First-principles data

r2SCAN run on K₃Cr(O₂)₄ (No. 121) (remark: the magnetic order is undecided) finished: largest atomic moment = 1.05 μB, magnetisation = 0.07 T, lead of parallel spins over the best other order = 0.0 meV per magnetic atom
r²SCAN+rVV10 run on V(OH)2 (C2/m) finished: largest atomic moment = 2.21 μB, magnetisation = 0.00 T, lead of parallel spins over the best other order = -78 meV per magnetic atom
r²SCAN+U run on Co₂ClF₅ (No. 5) finished: largest atomic moment = 3.04 μB, magnetisation = 0.00 T, lead of parallel spins over the best other order = -122 meV per magnetic atom
r²SCAN+rVV10 run on K₄CuO₄ (No. 87) (remark: the magnetic order is undecided) finished: largest atomic moment = 0.23 μB, magnetisation = 0.08 T, lead of parallel spins over the best other order = 0.0 meV per magnetic atom
r²SCAN+rVV10 run on Ag₂FeGaS₄ (No. 82) finished: largest atomic moment = 3.56 μB, magnetisation = 0.00 T, lead of parallel spins over the best other order = -58 meV per magnetic atom
r²SCAN+U run on AcFeO3 (R-3c) finished: largest atomic moment = 3.92 μB, magnetisation = 0.00 T, lead of parallel spins over the best other order = -272 meV per magnetic atom
r²SCAN+rVV10 run on MnNb₂S₄ (No. 7) finished: largest atomic moment = 4.15 μB, magnetisation = 0.00 T, lead of parallel spins over the best other order = -35.3 meV per magnetic atom
r2SCAN run on CoSnBr₅F (No. 4) finished: largest atomic moment = 2.49 μB, magnetisation = 0.00 T, lead of parallel spins over the best other order = -1 meV per magnetic atom
r²SCAN+rVV10 run on MnRhGe (Pnma) finished: largest atomic moment = 3.86 μB, magnetisation = 1.03 T, size of the spin polarisation at Fermi level = 1 %, lead of parallel spins over the best other order = 31 meV per magnetic atom
PBE run on Fe₂ScO₄ (No. 74) finished: largest atomic moment = 3.30 μB, magnetisation = 0.07 T, size of the spin polarisation at Fermi level = 10 %, lead of parallel spins over the best other order = -209 meV per magnetic atom
r²SCAN+U+rVV10 run on LiMnO₂ (No. 36) finished: largest atomic moment = 3.27 μB, magnetisation = 0.00 T, lead of parallel spins over the best other order = -47.8 meV per magnetic atom; vs expt.: LiMnO2 (Pmmn): ordered moment 3.69 μB (for Mn, 11 K, neutron powder diffraction)
r²SCAN+D4 run on CuCd(OH)₄ (No. 6) finished: largest atomic moment = 0.70 μB, magnetisation = 0.00 T, lead of parallel spins over the best other order = -6 meV per magnetic atom
r2SCAN run on Mn₂SiO₄ (No. 227) finished: largest atomic moment = 4.15 μB, magnetisation = 0.00 T, lead of parallel spins over the best other order = -109 meV per magnetic atom; vs expt.: Mn2SiO4 (tephroite, Pnma): ordered moment 4.33 μB (single crystal, for Mn, 20 K, M2 site, antiferromagnetic component, in applied magnetic field, polarized neutron diffraction)
r2SCAN run on Ni₅Be₂Al (No. 123) finished: largest atomic moment = 0.15 μB, magnetisation = 0.06 T, size of the spin polarisation at Fermi level = 54 %, lead of parallel spins over the best other order = 1 meV per magnetic atom
r²SCAN+U run on Ag3MnO4 (P-43n) finished: largest atomic moment = 1.64 μB, magnetisation = 0.00 T, lead of parallel spins over the best other order = -16.3 meV per magnetic atom
r²SCAN+U run on Li₂MnVO₄ (No. 7) finished: largest atomic moment = 3.98 μB, magnetisation = 0.00 T, lead of parallel spins over the best other order = -21 meV per magnetic atom
PBE run on CrNiAs (No. 129) finished: largest atomic moment = 2.62 μB, magnetisation = 0.85 T, size of the spin polarisation at Fermi level = 24 %, lead of parallel spins over the best other order = 37.3 meV per magnetic atom; vs expt.: CrNiAs (P-62m): ordered moment 1.25 μB (powder, for Cr, neutron diffraction), saturation moment per atom 0.3713 μB (powder, 4.2 K, SQUID magnetometry)
r2SCAN run on LiNi₃H₄ (No. 221) (remark: the magnetic order is undecided) finished: largest atomic moment = 0.05 μB, magnetisation = 0.04 T, size of the spin polarisation at Fermi level = 4 %, lead of parallel spins over the best other order = 0.0 meV per magnetic atom
r2SCAN run on NaCuFe2S4 (P21) finished: largest atomic moment = 3.39 μB, magnetisation = 0.00 T, lead of parallel spins over the best other order = -487 meV per magnetic atom
r2SCAN run on Mn₃Pd₃Ge₂ (No. 189) finished: largest atomic moment = 3.87 μB, magnetisation = 1.15 T, size of the spin polarisation at Fermi level = 16 %, lead of parallel spins over the best other order = 108 meV per magnetic atom
r2SCAN run on VIrSi (No. 62) finished: largest atomic moment = 1.80 μB, magnetisation = 0.00 T, size of the spin polarisation at Fermi level = 0.0 %, lead of parallel spins over the best other order = -110 meV per magnetic atom
PBE run on CsLaFeI₇ (No. 160) finished: largest atomic moment = 3.47 μB, magnetisation = 0.00 T, lead of parallel spins over the best other order = -11 meV per magnetic atom
r2SCAN run on Sr₃CrOsO₇ (No. 107) finished: largest atomic moment = 2.15 μB, magnetisation = 0.00 T, size of the spin polarisation at Fermi level = 0.0 %, lead of parallel spins over the best other order = -137.7 meV per magnetic atom
r²SCAN+U run on CsKCo2O5 (R-3m) finished: largest atomic moment = 2.75 μB, magnetisation = 0.00 T, lead of parallel spins over the best other order = -460.4 meV per magnetic atom
r2SCAN run on Co₆RhPt (No. 187) finished: largest atomic moment = 2.05 μB, magnetisation = 1.54 T, size of the spin polarisation at Fermi level = 66 %, lead of parallel spins over the best other order = 69 meV per magnetic atom
PBE run on ScMn₂P₂ (No. 139) finished: largest atomic moment = 0.84 μB, magnetisation = 0.00 T, size of the spin polarisation at Fermi level = 0.0 %, lead of parallel spins over the best other order = -14 meV per magnetic atom
r²SCAN+rVV10 run on NaGdRe₄O₁₆·4H₂O (No. 118) (remark: the magnetic order is undecided) finished: largest atomic moment = 6.89 μB, magnetisation = 0.19 T
r²SCAN+rVV10 run on CsFeWO5 (P31) finished: largest atomic moment = 3.42 μB, magnetisation = 0.00 T, lead of parallel spins over the best other order = -355 meV per magnetic atom
r²SCAN+U run on NaLaNiRuO₆ (No. 146) (remark: the magnetic order is undecided) finished: largest atomic moment = 1.64 μB, magnetisation = 0.00 T, size of the spin polarisation at Fermi level = 0.0 %, lead of parallel spins over the best other order = -1 meV per magnetic atom
r2SCAN run on Ba₂MnZn₂Sb₂O₂ (No. 139) (remark: the magnetic order is undecided) finished: largest atomic moment = 4.09 μB, magnetisation = 0.00 T, size of the spin polarisation at Fermi level = 0.0 %, lead of parallel spins over the best other order = -2.8 meV per magnetic atom
r2SCAN run on Co₂CrTe₄ (No. 12) finished: largest atomic moment = 3.31 μB, magnetisation = 0.33 T, size of the spin polarisation at Fermi level = 60 %, lead of parallel spins over the best other order = 12 meV per magnetic atom
r2SCAN run on CsO3 (P21/c) (remark: the magnetic order is undecided) finished: largest atomic moment = 0.29 μB, magnetisation = 0.00 T, lead of parallel spins over the best other order = 0.0 meV per magnetic atom